First-principles data

EAM (force field) run on CoFeNiPt [Pmmm], +0.5% [010] uniaxial strain finished: V/N = 11.7 A^3/atom
hybrid DFT (HSE06) run on ClF₃Na₂Pd [Amm2] finished: calculated E_g^dir = 2.446 eV
hybrid DFT (HSE06) run on MnS₂Se₄Ta₂ [P3m1], spins antiparallel between neighbouring (101̄0) planes finished: total magnetic moment per atom = 0.00 μB per atom
MACE-MPA-0 (machine-learned potential) run on WMoP2Sb2 [Cm], -2.4% biaxial strain in the (001) plane finished: V/N = 17.4 A^3/atom
r2SCAN+rVV10 run on Hf₃NNb [Pm3̄m] finished: electronic DOS in a window of about ±0.2 eV centered on the Fermi energy = 0.508 states/eV per atom
hybrid DFT (HSE06) run on LaGaO3 [Pm-3m] finished: threshold energy for strong absorption (10 per micrometer) = 5.551 eV, R at 589 nm = 12.83 %, refractive index at 589 nm = 2.116, imaginary refractive index (589 nm) = 0.000, refractive index at 193 nm = 2.820, imaginary refractive index (193 nm) = 0.798
rev-vdW-DF2 run on SrIn2O4 [R-3m] finished: enthalpy of formation = -2.05 eV atom⁻¹
CAM-B3LYP run on AsGa₄Sb₃ [I4̄2m] finished: calculated electronic band gap = 2.82 eV [experimental value: GaAs0.25Sb0.75 (alloy, F-43m): band gap = 0.68 eV (polycrystal, 300 K, optical)]
DFT (r2SCAN) run on Nb3Mo7 [C2/m] finished: electronic DOS in a window of about ±0.2 eV centered on the Fermi energy = 0.533 states/eV per atom
r2SCAN50 run on C18H14O2Se2 [P-1] finished: calculated E_g^dir = 4.015 eV
DFT (PBEsol) run on AgLi₂S₂Se₂Ta [Fmm2] finished: calculated electronic band gap = 1.27 eV
DFT (PBEsol) run on Mn2Fe5Al [I4/mmm] finished: V/N = 10.8 A^3/atom
B3PW91 run on C₁₂H₈O₂S [C2/c] finished: calculated E_g^dir = 4.246 eV
DFT (PBEsol) run on Ge₁₃SiSn₂ [P3m1], under +3.6% shear between [0001] and [112̄0] finished: calculated electronic band gap = 0.00 eV
r2SCAN-L run on MoPt5 [P-62m] finished: V/N = 15.6 A^3/atom
HSE06+D3(BJ) run on Ga₂InSe₃ [C2/m] finished: calculated E_g^dir = 1.873 eV
hybrid DFT (HSE06) run on MoNb₂O₈ [Cmm2], cell parameters taken from V₂MoO₈ finished: calculated electronic band gap = 2.81 eV
r2SCAN+rVV10 run on AuCNi₃ [Pm3̄m] finished: total magnetic moment per atom = 0.19 μB per atom
DD-r2SCANH run on C₁₀H₆S₂ [P1̄] finished: calculated E_g^dir = 4.297 eV
DFT (r2SCAN) run on AlB₃P₄ [Amm2] finished: calculated E_g^dir = 0.871 eV
HSE06+D3 run on CdI2-type Se₂Sn, under biaxial strain of +1.5% in the (101̄0) plane, other dimensions fixed finished: calculated E_g^dir = 1.911 eV, m_h* (harmonic average over directions) = 0.435 m_0, E_strained − E_unstrained = 3.156 meV/atom, average in-plane stress (tensile positive) = 0.913 GPa [experimental value: unstrained Se2Sn (P-3m1): smallest direct gap = 1.62 eV (optical measurement)]
hybrid DFT (HSE06) run on Sc8BiSbTe6 [Fmm2], +2% uniaxial strain along [010], other dimensions held finished: calculated electronic band gap = 0.00 eV
PBEsol+SOC run on ZnCuAl4O8 [F-43m], at 8 GPa finished: total magnetic moment per atom = 0.07 μB per atom
MACE-MPA-0 (machine-learned potential) run on Al₄Co₂Ir [R3̄m] (remark: without LO-TO splitting) finished: ω_max(Γ) = 342 1/cm
SevenNet-l3i5 (machine-learned potential) run on Cd5Hg2Te7 [R3m] finished: V/N = 36.6 A^3/atom
DFT (r2SCAN) run on Fe₇Ni [Pmmm], (001) plane strained biaxially by -1.5% finished: calculated electronic band gap = 0.00 eV
DFT (r2SCAN) run on F₅Rb [I4₁/amd], cell parameters taken from KF₅ finished: calculated E_g^dir = 1.345 eV
DFT (PBEsol) run on Al₄CoIr₂ [C2/m] finished: enthalpy of formation = -0.40 eV atom⁻¹
DFT (r2SCAN) run on Ir₂LaZn₂ [I4/mmm] finished: electronic DOS in a window of about ±0.2 eV centered on the Fermi energy = 0.498 states/eV per atom
PET-OMat-S (machine-learned potential) run on TaIr2 [Cmmm], -4.5% uniaxial strain along [100] finished: V/N = 15.3 A^3/atom
hybrid DFT (HSE06) run on stannite Cu₂S₄SiZn [I4̄2m] finished: calculated electronic band gap = 2.56 eV [experimental value: Cu2S4SiZn (α, orthorhombic): band gap = 3.04 eV]
PET-OMat-S (machine-learned potential) run on CoAg2Cu2 [I4/mmm], +1% biaxial strain in the (001) plane finished: V/N = 14.1 A^3/atom